Calculated properties

crystal	space group	case	method	remark	result	measured
ZrPd7Pt	Imm2	-	PET-OMat-S (machine-learned potential)	without LO-TO splitting	maximum zone-center phonon frequency (no LO-TO splitting) 192 1/cm	-
ZrSiO₄	Cmmm, no. 65	-	DFT-PBEsol	-	average electron effective mass 0.57 m_e	-
Rb₃ClBr₂	P3̄m1, no. 164	-	SOGGA11-X	-	theoretical Eg 6.78 eV	-
PdCo₄Fe₅	P4/mmm, no. 123	-	MACE-MPA-0 (machine-learned potential)	-	E_form -0.03 eV per atom	-
Al₂CuAu₆	C2/m, no. 12	+3.6% biaxial strain parallel to (001)	DFT-r2SCAN	doubtful	c 7.544 Å; ρ 14.22 g cm⁻³; first-shell Al bond distance (max.) 3.252 Å; out-of-plane strain ε⊥ for the (001) orientation -4.039 %	-
Ni₂CoTa	Amm2, no. 38	-	DFT-PBEsol	-	E_form -0.36 eV per atom	-
AuAgMo₁₆	C2/m, no. 12	+0.8% [100] uniaxial strain	DFT-HSE06	-	theoretical Eg 0.00 eV	-
CF2OS	P21/c	-1.5% biaxial strain in the (010) plane	r²SCAN+D3(BJ)	-	average electron effective mass 3.26 m_e	-
SnIn₂ZnO₆	R3, no. 146	-	DFT-HSE06	-	V/N 12.1 Å³/atom	-
Cu₂BaO₂	I4₁/amd, no. 141	+2% [100] uniaxial strain	DFT-HSE06	-	theoretical direct band gap 2.591 eV	-
ordered InSb₂O₄Br₀.₅Cl₀.₅	I4/mmm, no. 139	-	rSCAN	-	directionally averaged hole effective mass (harmonic mean) 0.732 m_e	-
MgPb₂Se₃	Immm, no. 71	+3% biaxial strain parallel to (001)	DFT-HSE06	-	V/N 27.6 Å³/atom	-
GaBN₂	P3m1, no. 156	-	DFT-PBEsol	-	lattice constant a 2.873 Å; c 4.784 Å; ρ 5.269 g cm⁻³; average nearest-neighbor distance ⟨dNN⟩ 1.651 Å; min. N–1NN distance 1.505 Å; first-shell N bond distance (max.) 1.925 Å	-
Ni₂PbBr₆	P3̄1m, no. 162	-	SCAN	doubtful	average electron effective mass 1.97 m_e	-
FeNi₃	P6₃/mmc, no. 194	-	DFT-HSE06	-	net magnetization 1.39 μB/atom	FeNi3 (Pm-3m): saturation moment per atom = 1.183 μB (magnetic induction)
Sr₂TeSeV₄O₁₆	C2/m, no. 12	ε = +1.5% along [100], all other strain components zero	DFT-HSE06	-	theoretical direct band gap 2.550 eV	-
TiCsSe₂	C2/c, no. 15	-	LAK	-	largest local magnetic moment (spin contribution) 0.889 μ_B	-
inverse perovskite InLa₃N	-	+3% biaxial strain parallel to (001)	DFT-PBEsol	without LO-TO splitting	maximum zone-center phonon frequency (no LO-TO splitting) 338 1/cm	-
Pd₄Ni₂Co₆Fe₃	Cm, no. 8	Cm atomic arrangement with 33% mixed pairs	HSEsol	doubtful: the cells may be in different spin or electronic states, so their differences needn't come from the stated change	D(E) averaged from about 0.4 eV below to about 0.4 eV above EF 0.373 states/eV per atom; DOS spin polarization near EF -39.48 %	-
SiF₄	C2/c, no. 15	-	r²SCAN+D3(BJ)	-	ρ 2.547 g cm⁻³; average nearest-neighbor distance ⟨dNN⟩ 1.561 Å; lattice parameter β (conventional cell) 117.0 degrees; average distance from the Si site to its 4 nearest neighbors 1.561 Å	SiF4 (I-43m): density = 2.18 g/cm³
PtRuLaSi₂	P4/nmm, no. 129	-	DFT-PBEsol	-	D(E) averaged from about 0.2 eV below to about 0.2 eV above EF 0.429 states/eV per atom; Hill-averaged shear modulus GH 66.50 GPa; E_Hill 175.1 GPa; C11 267.2 GPa; C12 113.2 GPa; C13 113.6 GPa	-
CdCuO2	I-42d	-	LDA+U	-	theoretical Eg 0.00 eV	-
C₁₂H₁₀As₂Te₂	P1, no. 1	-	DFT (LDA)	doubtful: it includes the strain energy of another functional's geometry	E_form 0.25 eV per atom	-
Se₃Te₂	Cc, no. 9	-	M06-2X	-	theoretical direct band gap 3.961 eV	Te0.4Se0.6 (alloy, P3121): band gap = 1.25 eV (film, transmittance and reflectance)
C₆H₁₆Cu₂N₂O₁₂	P1̄, no. 2	1 GPa	HSE06+D3(BJ)	-	V/N 8.7 Å³/atom	C6H16Cu2N2O12 (P-1) at ambient pressure: volume = 9.22 Å³/atom (293 K, diffraction)
ordered Rb₀.₅K₀.₅P₃	P4/nbm, no. 125	-	DFT-HSE06	-	ρ 1.918 g cm⁻³; average nearest-neighbor distance ⟨dNN⟩ 2.359 Å; lattice constant a 7.777 Å; c 8.887 Å	-
YLaO₃	P2/c, no. 13	-	DFT-PBEsol	-	theoretical Eg 3.89 eV	-
CoPt₂W	Cmcm, no. 63	2 GPa	DFT-HSE06	-	net magnetization 0.70 μB/atom	-
LiH	Fm-3m	-	DFT-PBEsol	-	theoretical direct band gap 2.724 eV	-
PbZn2O3	Immm	-	DFT (LDA)	-	average electron effective mass 0.91 m_e	-
NiPS₃	C2/m, no. 12	-	r²SCAN+rVV10	-	directionally averaged hole effective mass (harmonic mean) 1.006 m_e; largest local magnetic moment (spin contribution) 1.356 μ_B	ordered moment = 1.05 μB (for Ni, by neutron diffraction)
EuHCl	P4/nmm, no. 129	+0.5% [110] uniaxial strain	DFT-PBEsol	-	strain averaged over the two transverse directions -0.137 %	-